{"compound": "ordered Cd0.5Zn0.5Te", "space_group": "R3m", "method": "vdW-DF-C09", "calculated direct gap Eg,dir [eV]": 0.716}
{"compound": "Ba3ZrTi2O9", "space_group": "P-3m1", "system": "+3% shear strain between [0001] and [1-100]", "method": "PBEsol", "⟨dNN⟩ [angstrom]": 2.149, "shortest Ba nearest-neighbour distance [angstrom]": 2.810, "longest Ba–neighbour distance in the first coordination sphere [angstrom]": 2.937}
{"compound": "ZrSiS", "space_group": "P4/nmm", "system": "under biaxial strain of -0.5% in the (001) plane", "measured": "unstrained ZrSiS (P4/nmm): volume = 16.95 Å³/atom (diffraction)", "method": "MACE-MPA-0 (machine-learned potential)", "cell volume per atom [Å³ per atom]": 17}
{"compound": "CuAgPd2", "space_group": "Fm-3m", "method": "WC", "remark": "doubtful", "average DOS within approximately ±0.2 eV of the Fermi level [states/eV per atom]": 0.538}
{"compound": "BeHg2Mg2Te5", "space_group": "R3m", "method": "PET-OMAD-S (machine-learned potential)", "cell volume per atom [Å³ per atom]": 32}
{"compound": "BiSbTe3", "space_group": "R3m", "method": "SevenNet-0+D3(BJ) (machine-learned potential)", "cell volume per atom [Å³ per atom]": 32}
{"compound": "α-AlLi3H6", "system": "+2% axial strain in the [0001] direction", "measured": "unstrained AlLi3H6 (R-3): volume = 8.94 Å³/atom (diffraction)", "method": "PBE+D3(BJ)", "cell volume per atom [Å³ per atom]": 8}
{"compound": "1T-TiSe2", "space_group": "P-3m1", "system": "at 4 GPa", "method": "vdW-DF-C09", "lowest Γ-point phonon frequency excluding acoustic modes (imaginary reported as negative) [1/cm]": 143.6}
{"compound": "NaCl-type LaP", "system": "under biaxial strain of -1.5% in the (001) plane", "method": "PBE+D3(BJ)", "remark": "doubtful", "average DOS within approximately ±0.2 eV of the Fermi level [states/eV per atom]": 0.119}
{"compound": "AlGa2InO6", "space_group": "R3", "system": "under biaxial strain of +1.2% in the (0001) plane", "method": "PBEsol", "static k value": 15}
{"compound": "Ca2NF", "space_group": "P-3m1", "method": "GLLB-SC", "remark": "doubtful", "orientationally averaged effective hole mass (harmonic average) [m_e]": 1.582}
{"compound": "Ni2Cu3Al", "space_group": "Pm", "system": "+2.4% biaxial strain in the (001) plane, other dimensions held", "method": "PET-OMat-S (machine-learned potential)", "elastic strain energy [meV atom⁻¹]": 14.19, "average in-plane normal stress (+ tensile, − compressive) [GPa]": 7.460}
{"compound": "Sc2InAlO6", "space_group": "R3", "system": "at 2 GPa", "method": "r2SCAN", "cell volume per atom [Å³ per atom]": 11}
{"compound": "MgO", "space_group": "Fm-3m", "system": "-1.5% axial strain in the [111] direction", "measured": "unstrained MgO (Fm-3m): volume = 9.34 Å³/atom (diffraction)", "method": "PBEsol+D3(BJ)", "cell volume per atom [Å³ per atom]": 9}
{"compound": "PbSnS2", "space_group": "R-3m", "method": "PET-OMat-S (machine-learned potential)", "bulk modulus B [GPa]": 54}
{"compound": "Nb3SnPb2O9", "space_group": "P4/mmm", "method": "MACE-MPA-0 (machine-learned potential)", "remark": "without LO-TO splitting", "highest optical phonon frequency at Γ [1/cm]": 468}